1. intermetallic PtAu(11$\bar{2}$0) (P$\bar{6}$m2, #187), thickness t = 8.3 Å: r2SCAN γ$_{surf}$ 1.48 J/m2
2. GaInO$_3$ (gallium indium oxide) (R32, #155), substitutional zinc on the indium site, on 1 of 8 sublattice sites: PBE0 (remark: doubtful: the k-mesh, or the interpolation on it, may be too coarse) computed largest energy gap near the Fermi level 2.989 eV, computed HOMO-LUMO energy gap ΔE$_{HL}$ 0.000 eV; vs experimental value: undoped GaInO3 (β-Ga2O3 type, C2/m): band gap = 3.3 eV (approximate)
3. Sc$_4$O$_3$SeS$_2$ (C2, #5): r2SCAN (remark: doubtful) conduction-band effective mass 1.93 m0
4. PbSnSTe (R3m, #160), neutral tellurium vacancy defect, 28-atom supercell, elemental reference states: PBEsol formation enthalpy 1.94 eV
5. AlIn$_5$P$_2$As$_3$Sb (P1, #1): PBEsol (remark: doubtful: it includes the strain energy of another functional's geometry) E$_f$ -0.20 eV per atom
6. Ti$_3$O$_5$ (trititanium pentaoxide) (Cmcm, #63): PBEsol total magnetic moment per atom 0.20 μB/atom
7. L10 FeNi (P4/mmm), (110) surface, 3.5 Å film: PET-OMat-S (machine-learned potential) γ$_{surf}$ 2.45 J/m2
8. tetragonal chromium monoboride(110) (I4$_1$/amd, #141), thickness t = 6.1 Å: PBEsol (remark: doubtful) γ$_{surf}$ 3.32 J/m2
9. intermetallic PdAu (R$\bar{3}$m, #166), neutral interstitial oxygen atom, +0.8% biaxial strain in the (0001) plane (cubic {111}), 32-atom supercell, Au-rich conditions: WC (remark: doubtful: it includes the strain energy of another functional's geometry) formation enthalpy 1.01 eV
10. BaHfN2 (R3m), (11-20) surface, 9.1 Å film: optB88-vdW E$_{vac}$ − E$_{VBM}$ 2.39 eV
11. MoReS$_4$ (molybdenum rhenium sulfide) (Pmma, #51): PBE+D3(BJ) E$_f$ -0.73 eV per atom
12. zincblende indium monoantimonide: PBE+D3(BJ) (remark: doubtful: the k-mesh, or the interpolation on it, may be too coarse) isotropic shear modulus μ (Hill approximation) 14.26 GPa, aggregate Young's modulus Y (VRH) 38.60 GPa, elastic stiffness c11 58.27 GPa, elastic stiffness c12 36.80 GPa, elastic stiffness c44 17.24 GPa, ν$_{VRH}$ 0.354; vs experimental value: shear modulus = 22.1 GPa (isotropic average of measured elastic constants), Young's modulus = 61.9 GPa (zincblende, isotropic polycrystal average), C11 = 67.2 GPa (zincblende, 298 K), C12 = 37.88 GPa (single crystal, 0 K, ultrasonic pulses), C44 = 30.2 GPa (cubic ZnS structure), Poisson's ratio = 0.27 (sphalerite)
13. In$_5$P$_4$As(100) (Imm2, #44), thickness t = 6.4 Å: PBE γ$_{surf}$ 0.59 J/m2
14. HfZrO4 (Cmmm), (010) surface, 6.9 Å film: PBE computed E$_g$ (direct) 3.732 eV
15. DyAl$_2$ (dysprosium dialuminide) (Fd$\bar{3}$m, #227): r2SCAN max. atomic spin moment m$_s$ 4.855 μ_B; vs experimental value: ordered moment = 9.1 μB (for Dy, neutron diffraction)
16. HfSc2N3 (Immm): PBEsol E$_f$ -2.14 eV per atom
17. β-BaZn$_2$As$_2$ (I4/mmm, #139): PBEsol computed electronic band gap 0.00 eV; vs experimental value: band gap = 0.23 eV (tetragonal ThCr2Si2-type (beta), ceramic, four-probe dc conductivity)
18. eta-AuSn$_4$ (Ccce, #68): PBE V/N 26.3 A^3/atom; vs experimental value: AuSn4 (Aea2): volume = 24.84 Å³/atom (diffraction)
19. GeSc$_2$S$_4$ (I$\bar{4}$m2, #119): PBE conduction-band effective mass 0.48 m0
20. AgAs$_2$ (silver arsenide) (Pnnm, #58), (001) face, thickness t = 9.1 Å: PBEsol average DOS within approximately ±0.2 eV of the Fermi level 0.407 states/eV per atom
21. Ta3CrSe8, Cl substituting for Se (site 3 of 4) in a sheet, 1 in 24: LDA (remark: doubtful) net spin magnetic moment per cell 4.45 μ_B
22. Li$_2$S (dilithium sulfide) (I4/mmm, #139), neutral lithium vacancy defect, -1% biaxial strain in the (001) plane, 48-atom supercell: WC computed largest energy gap near the Fermi level 3.206 eV, computed HOMO-LUMO energy gap ΔE$_{HL}$ 0.000 eV
23. Pb2Bi2Fe2ZrTiO12 (C2): HSEsol (remark: not the ground state) computed electronic band gap 2.49 eV
24. CuAl2-type iron hemiboride(101), thickness t = 4.8 Å: LDA average DOS within approximately ±0.2 eV of the Fermi level 0.835 states/eV per atom, spin polarization near the Fermi level -41.52 %, max. atomic spin moment m$_s$ 2.608 μ_B
25. FeNiN (P4/mmm), neutral Ni vacancy, 24-atom cell: PBE mean outward displacement of first-shell atoms from the defect site 0.004 angstrom, maximum atomic displacement in the host lattice 0.083 angstrom
26. Ta$_4$InTe$_4$Se$_4$(001) (F$\bar{4}$3m, #216), thickness t = 16.8 Å: r2SCAN γ$_{surf}$ 0.18 J/m2
27. beta-trisilicon tetranitride(0001), thickness t = 4.4 Å: PBEsol average nearest-neighbor distance ⟨d$_{NN}$⟩ 1.676 angstrom, extent of the slab's atomic coordinates along the surface normal 3.635 angstrom, min. internuclear distance 1.619 angstrom
28. Ga$_5$AlN$_4$P$_2$ (Cm, #8), substitutional carbon on the nitrogen site (site 1 of 4), 12.5% C-doped: PBE a-axis lattice constant 12.87 angstrom, b-axis length 3.331 angstrom, c lattice constant 8.279 angstrom, doped-site bond distance d$_{avg}$, averaged over the 4 nearest neighbours 2.012 angstrom, relative change in volume per atom 0.020 %
29. Sn3Se2Te (P-3m1), (11-20) surface, 8.7 Å film: PBE electron affinity (EA) 3.87 eV
30. intermetallic RuCuAl(110) (F$\bar{4}$3m, #216), thickness t = 6.0 Å: PET-OMAD-S (machine-learned potential) γ$_{surf}$ 1.57 J/m2
31. BaSrNF (R3m): SevenNet-l3i5 (machine-learned potential) elastic stiffness c44 21.69 GPa, ν$_{VRH}$ 0.247, isotropic aggregate V$_P$ 3.965 km s⁻¹, transverse elastic wave velocity in the polycrystal 2.298 km s⁻¹, Debye temperature from elastic wave velocities 272.9 K
32. Ga$_3$P$_2$As(100) (I$\bar{4}$m2, #119), thickness t = 7.8 Å: LDA computed electronic band gap 0.94 eV